First-principles data

Ti3AlC2 in P63/mmc
functional: MS2
a-axis length: 3.067 Å
cell length c: 18.583 Å
observed: a = 3.07, c = 18.58 Å (polycrystal)

Gd4GaSbS9 in Aea2
functional: BLYP
a-axis length: 13.885 Å
b-axis lattice constant: 14.408 Å
cell length c: 14.707 Å
observed: a = 13.573, b = 13.896, c = 14.098 Å (293 K, diffraction, on the paper's own axes)